Benchmark for C8H5CuN7O2 (P-1)

Volume. Calculations give 10.8 Å³/atom with r2SCAN+rVV10. Measurements give 11.48 Å³/atom (294 K, diffraction).